| Compound | Symmetry | Case | Theory | Remark | Result | expt. |
|---|---|---|---|---|---|---|
| rhombohedral Mg<sub>2</sub>NiGaO<sub>6</sub> | R3, #146 | - | SevenNet-l3i5 (machine-learned potential) | - | lowest optical-branch frequency at the BZ center (negative for an imaginary mode) 171.8 cm^-1 | - |
| triclinic CdGa<sub>2</sub>S<sub>2</sub>Se<sub>2</sub> | P1, #1 | - | DFT (r2SCAN) | - | cell volume per atom 24.5 Å³ per atom | - |
| Mn2CuGa | F-43m | - | DFT (r2SCAN) | - | cell volume per atom 13.5 Å³ per atom | - |
| cubic Cs<sub>2</sub>NpI<sub>6</sub> | Fm-3m, #225 | - | MS-PBEl | - | ΔH<sub>f</sub> -1.26 eV/atom | - |
| CdTiTeO6 | P-31m | - | DFT (PBEsol) | - | N(E) within ~0.4 eV of E<sub>F</sub> 0.410 states/eV per atom; energy per atom referenced to the P312 atomic arrangement 179.8 meV atom⁻¹ | - |
| rhombohedral Hf<sub>2</sub>InN | R-3m, #166 | - | DFT (PBEsol) | doubtful | Fermi velocity averaged over the Fermi surface 4.520 10⁵ m/s | - |
| monoclinic C<sub>6</sub>H<sub>3</sub>F<sub>3</sub> | C2/c, #15 | - | rVV10 | - | calculated energy gap 4.27 eV | - |
| C4H20Cl6Ir2O6 | P-1 | at 2 GPa | DFT-LDA | - | calculated energy gap 1.92 eV | - |
| tetragonal LaPb | I4<sub>1</sub>/amd, #141 | - | PBEsol+SOC | - | N(E) within ~0.2 eV of E<sub>F</sub> 0.720 states/eV per atom | - |
| B2 RuGa | Pm-3m, #221 | - | PET-OMAD-S (machine-learned potential) | without LO-TO splitting | maximum zone-center phonon frequency (no LO-TO splitting) 221 cm^-1 | - |
| rhombohedral ordered In<sub>0.75</sub>Ga<sub>0.25</sub>As<sub>0.25</sub>Sb<sub>0.75</sub> | R3m, #160 | biaxial ε<sub>∥</sub> = -1.6%, (10-10) plane | DFT (PBEsol) | - | cell volume per atom 30.9 Å³ per atom | - |
| hexagonal BiTeF | P6<sub>3</sub>mc, #186 | - | r2SCAN+D3(BJ) | - | cell volume per atom 26.9 Å³ per atom | - |
| orthorhombic PtCoNi<sub>2</sub>Al<sub>4</sub> | Amm2, #38 | - | OFR2 | - | N(E) within ~0.2 eV of E<sub>F</sub> 0.428 states/eV per atom; DOS spin polarization near E<sub>F</sub> -7.30 %; maximum local spin moment 0.654 μB | - |
| tetragonal ordered Ti<sub>2</sub>Mo<sub>0.5</sub>W<sub>0.5</sub>Ni | P4/mmm, #123 | - | hybrid DFT (HSE06) | - | calculated energy gap 0.00 eV | - |
| PtNi4Al5 | P4/m | - | SevenNet-l3i5 (machine-learned potential) | - | ΔH<sub>f</sub> -0.72 eV/atom | - |
| rhombohedral ordered Ga<sub>0.75</sub>Al<sub>0.25</sub>P<sub>0.25</sub>Sb<sub>0.75</sub> | R3m, #160 | biaxial ε<sub>∥</sub> = -0.5%, (0001) plane | PET-OMAD-S (machine-learned potential) | - | strain energy 0.440 meV atom⁻¹; direction-averaged in-plane stress σ<sub>ip</sub> (positive for tension) -0.552 GPa | - |
| trigonal NbMo<sub>3</sub>SSe<sub>7</sub> | P3m1, #156 | biaxial ε<sub>∥</sub> = -0.8%, (0001) plane | GFN1-xTB (tight binding) | - | calculated energy gap 0.00 eV | - |
| hexagonal vanadium(II) selenide | P6<sub>3</sub>/mmc, #194 | biaxial ε<sub>∥</sub> = -1%, (0001) plane | DFT (r2SCAN) | not the ground state | DOS spin polarization near E<sub>F</sub> 42.20 %; maximum local spin moment 2.710 μB; strain energy 1.851 meV atom⁻¹; direction-averaged in-plane stress σ<sub>ip</sub> (positive for tension) -1.560 GPa | - |
| tetragonal Ni<sub>2</sub>CuAl | P4/mmm, #123 | - | DFT (PBEsol) | - | bulk modulus B 189 GPa | - |
| rhombohedral ZnMn<sub>2</sub>TiO<sub>6</sub> | R3, #146 | biaxial ε<sub>∥</sub> = -0.75%, (0001) plane | hybrid DFT (HSE06) | - | m<sub>h</sub>* (harmonic average over directions) 3.170 m_e; maximum local spin moment 4.309 μB; strain energy 1.476 meV atom⁻¹; direction-averaged in-plane stress σ<sub>ip</sub> (positive for tension) -3.060 GPa | - |
| cubic LuPt<sub>2</sub>Al | Fm-3m, #225 | at the lattice parameters of ScPt<sub>2</sub>Al | HSE12s | - | calculated energy gap 0.00 eV | - |
| orthorhombic NiPt | Amm2, #38 | - | MS2 | - | total magnetic moment per atom 0.66 μ_B/atom | Ni0.5Pt0.5 (alloy, Fm-3m): saturation moment per atom 0.22 μB (average moment per atom) |
| Mg4Mo3WN8 | Imm2 | -3% biaxial strain in the (001) plane | MGGAC | - | m<sub>e</sub>* 0.58 m_e | - |
| CuCNS | P63mc | - | DFT (PBEsol) | - | cell volume per atom 16.6 Å³ per atom | CuCNS (Pbca): volume 16.53 Å³/atom (diffraction) |